Simulation summary

[B3LYP] Cu2Se3 (Fdd2): calculated band gap = 0.00 eV
[r²SCAN, from the optical spectrum] HfNi12Zn3 (No. 123): plasma energy of the free electrons = 3.50 eV
[r²SCAN+rVV10] TaNb4C4 (No. 12): shear modulus = 168 GPa, Young's modulus = 416 GPa
[r2SCAN] Ca3AuSn3 (C2/m): energy of formation = -0.77 eV/atom
[r2SCAN] PbCd6O8(100) surface (No. 225): surface energy = 0.74 J/m2
[HSE06] GaN: calculated least direct gap = 3.21 eV, density = 6.11 g/cm³, energy above competing phases = -554 meV/atom; vs experiment: band gap = 3.4 eV (wurtzite, optical), density = 6.15 g/cm³ (wurtzite)
[HSE06] Ca3Ga2N4 (No. 15): calculated least direct gap = 3.18 eV, calculated band gap with spin-orbit coupling = 3.18 eV
[r2SCAN] MnSc2S4 (Fd-3m), (210) surface: surface energy = 0.80 J/m2
[r²SCAN+rVV10] CaAl2O4 (No. 11): density = 3.66 g/cm³, energy above competing phases = -17 meV/atom, cohesive energy = 6.40 eV/atom; vs experiment: CaAl2O4 (monoclinic, P21/c): density = 2.98 g/cm³ (298 K)
[r2SCAN] CuCd2InS4 (No. 121): lattice thermal conductivity in its best direction at 300 K by the Boltzmann equation in r2SCAN = 8.00 W/(m K), rise in the lattice thermal conductivity in r2SCAN at 300 K with one isotope of each element = 1.4 %
[r2SCAN] Li2EuSiSe4 (I-42m), (101) surface: surface energy = 0.51 J/m2
[r2SCAN] filled skutterudite LaFe4As12: bulk modulus = 123 GPa
[Eliashberg theory (on r²SCAN's linear response, with PBEsol's spin-orbit correction)] AlB2-type TaB2 (P6/mmm): Sommerfeld coefficient γ in r2SCAN, with any correction for spin-orbit coupling = 4.65 mJ/(mol K²), superconducting temperature by anisotropic Eliashberg theory in r2SCAN, with any correction for spin-orbit coupling = 15.6 K, electron-phonon coupling λ = 1.14, superconducting temperature by isotropic Eliashberg theory = 15.0 K, spread of the superconducting gap over the Fermi surface in r2SCAN, with any correction for spin-orbit coupling = 43 %, London penetration depth without defects in r2SCAN, with any correction for spin-orbit coupling = 32 nm
[r²SCAN, with independent particles] Nb6Mo5Pt (Immm): film's extinction coefficient k at 193 nm = 2.99, film's refractive index n at 193 nm = 1.06, thickness for an optical density of 3 at 193 nm = 37 nm
[r²SCAN+rVV10] Cd4SeS3(100) surface (No. 215): surface energy = 0.69 J/m2
[r2SCAN] PrAlGeH (P4/nmm): shear modulus = 34 GPa, Young's modulus = 89 GPa